Q: What does BEEF-vdW give for body-centered tetragonal indium?
A: The volume per atom is 28.7 Å³ per atom.
Experimentally, it has a volume of 26.14 Å³/atom (diffraction).

Q: What does PBE0 give for tetragonal pentaniobium trisilicide (Nb$_5$Si$_3$) [#140]?
A: The length of lattice vector a is 6.548 angstrom and the lattice constant c is 11.866 angstrom.
Experimentally, it has a = 6.57, c = 11.884 Å (α, tetragonal, Cr5B3 type).

Task: estimate the LAK result for tetragonal gadolinium dicarbide (remark: in its own antiferromagnetic order).
Answer: magnetic moment per atom 0.00 Bohr magnetons per atom

Task: estimate the HSE06+D3 result for santarosaite (copper metaborate).
Answer: computed smallest valence-to-conduction band separation at the same k-point 3.81 eV
When it is measured, the band gap is 4.0 eV (tetragonal, single crystal, optical absorption).

Q: What does PBE0 give for cubic potassium fluoride (KF) [#225]?
A: The static relative permittivity is 6.0.
As measured, it has a static permittivity of 5.46 (tabulated).

Task: estimate the r2SCAN+D4 result for tetragonal CoSc$_2$ [#140].
Answer: formation energy per atom -0.13 eV/atom
In the lab, it shows a formation enthalpy of -80.2 kJ/mol (give or take 0.02, by direct synthesis calorimetry).

Q: What does optB86b-vdW give for AgAuTe4 [P2/c]?
A: The bulk modulus B is 38 GPa.
As measured, it has a bulk modulus of 41.1 GPa (low-pressure monoclinic P2/c, single crystal, 300 K, high-pressure XRD).

Task: estimate the BLYP result for covellite copper(II) sulfide [#194].
Answer: magnetic moment per atom 0.00 Bohr magnetons per atom

Q: What does B3LYP give for tetragonal MnNa$_2$Ge$_2$Se$_6$ [#140] (remark: in its own antiferromagnetic order)?
A: The magnetic moment per atom is 0.00 Bohr magnetons per atom.

Q: What does BLYP give for alpha-CdSO4 [Pmn21]?
A: The length of lattice vector a is 6.602 angstrom, the lattice parameter b is 4.955 angstrom and the lattice constant c is 4.983 angstrom.
When it is measured, a = 6.558, b = 4.698, c = 4.719 Å (diffraction, on the paper's own axes).

Task: estimate the optB88-vdW result for hexagonal perovskite Nb$_4$Ba$_5$O$_{15}$.
Answer: length of lattice vector a 5.824 angstrom and lattice constant c 11.825 angstrom
Experiment gives Nb4Ba5O15 (P-3m1) a = 5.79, c = 11.794 Å (powder XRD).

Q: What does mTASK give for orthorhombic NbCsB$_2$O$_6$ [#31] (on the r2SCAN structure)?
A: The computed smallest valence-to-conduction band separation at the same k-point is 4.75 eV.